Simulation summary

Q: What does DFT-HSE06 give for Cs2ZnMn2Te4 (space group P42/nnm)?
A: The theoretical minimum direct band gap is 2.73 eV.

Q: What does DFT-PBE give for rhombohedral LiSbO₃ (space group R3̄, rhombohedral)?
A: The theoretical minimum direct band gap is 3.03 eV.

Q: What does DFT-HSE06 give for RbTlW2O8 (space group P-3m1)?
A: The theoretical minimum direct band gap is 4.95 eV, the ρ is 5.41 g/cm3 and the signed distance to the hull of all other phases (positive above) is 6 meV atom⁻¹.

Q: What does DFT-r2SCAN give for NaMgSiAs4P (space group I-4)?
A: The theoretical minimum direct band gap is 1.31 eV.

Task: estimate the DFT-HSE06 result for orthorhombic NaGaH₄ (space group Cmcm, orthorhombic).
Answer: theoretical minimum direct band gap 6.22 eV

Task: estimate the DFT-HSE06 result for PtIF (space group Pc).
Answer: theoretical minimum direct band gap 1.81 eV

Task: estimate the DFT-HSE06 result for tetragonal KH₂I₂ (space group P4̄m2, tetragonal).
Answer: theoretical minimum direct band gap 2.24 eV

Q: What does DFT-r2SCAN give for rhombohedral KZn₄SbAs₂ (space group R3̄m, rhombohedral)?
A: The theoretical minimum direct band gap is 0.33 eV.

Q: What does r²SCAN+U give for rhombohedral LiLa₂CoO₆ (space group R3̄, rhombohedral)?
A: The theoretical minimum direct band gap is 0.97 eV.

In the lab, ZnF2 (P42/mnm) shows a band gap of 7.0 eV.
Task: estimate the DFT-PBE result for tetragonal ZnF₂ (space group I4̄2d, tetragonal).
Answer: theoretical minimum direct band gap 4.23 eV

In experiments on LiBO2 (P21/c), the optical gap is 7.56 eV (vacuum-UV transmission cutoff).
Task: estimate the DFT-r2SCAN result for tetragonal LiBO₂ (space group P4₁2₁2, tetragonal).
Answer: theoretical minimum direct band gap 8.44 eV

Task: estimate the HSEsol result for orthorhombic Ba₂CdAs₂ (space group Cmc2₁, orthorhombic).
Answer: theoretical minimum direct band gap 1.02 eV, ρ 5.64 g/cm3 and signed distance to the hull of all other phases (positive above) -75 meV atom⁻¹